DFT results

At the rSCAN level, Co<sub>2</sub>CuAl<sub>5</sub> in No. 6 shows a volume per atom of 12.9 Å³/atom.
At the r²SCAN level, alpha-alane (AlH<sub>3</sub>) ((0001) in-plane biaxial strain of -2.4%, no out-of-plane cell relaxation) shows a computed band-gap energy of 3.32 eV. In experiments on unstrained AlH3 (R-3c), the optical gap is 3.72 eV (powder, UV-vis diffuse reflectance absorption edge).
According to GW (G0W0 from PBE), LiAlSe₂ in R-3m has a computed smallest valence-to-conduction band gap at the same k-point of 3.138 eV. Measurements on LiAlSe2 (Pna21) find a band gap of 3.6 eV (powder, optical band gap).
According to GGA-PBE, α-LiAlO<sub>2</sub> (-2.4% (0001) biaxial strain) has an ε<sub>s</sub> of 11.1.
At the AM05 level, a two-dimensional crystal of ordered MoS<sub>1.5</sub>Se<sub>0.5</sub> (remark: doubtful) shows a hole conductivity effective mass (directional harmonic mean) of 0.595 m0.
At the GFN1-xTB (tight binding) level, diamond-cubic Ge shows a modulus of rigidity (Hill average) of 32.76 GPa, a Young's modulus E in the Hill approximation of 84.93 GPa, a c<sub>11</sub> of 103.9 GPa, a c<sub>12</sub> of 52.20 GPa, a c<sub>44</sub> of 38.41 GPa and a Voigt-Reuss-Hill Poisson ratio ν<sub>VRH</sub> of 0.296. As measured, Ge (Fd-3m) has a shear modulus of 55.7 GPa (isotropic average), a Young's modulus of 133 GPa (single crystal, 298 K, whisker, along its axis), a C11 of 126 GPa (diamond structure, 298 K), a C12 of 47.9 GPa (single crystal, 293 K, ultrasonic), a C44 of 68.16 GPa and a Poisson's ratio of 0.26 (296 K).
According to rVV10, PbBr2 in P-3m1 has a volumetric mass density of 5.739 g/cm3, an average nearest-neighbor distance ⟨d<sub>NN</sub>⟩ of 3.083 Å, a lattice constant a of 4.449 Å, a unit-cell edge length c of 6.194 Å and a minimum nearest-neighbour distance for Pb of 3.083 Å. As measured, PbBr2 (Pnma) has a density of 6.66 g/cm³ (given as specific gravity).
According to PBE+D3(BJ), SrAgAs in No. 194 has a c<sub>44</sub> of 31.03 GPa, a Voigt-Reuss-Hill Poisson ratio ν<sub>VRH</sub> of 0.233, an aggregate compressional wave velocity V<sub>P</sub> of 4.075 km s⁻¹, a shear sound speed (polycrystalline) of 2.405 km s⁻¹ and an elastic Debye temperature θ<sub>D</sub> of 273.4 K. In experiments on it, the Debye temperature is 220 K (single crystal, calorimetric, low-temperature Cp/T fit with T^3 and T^5 terms).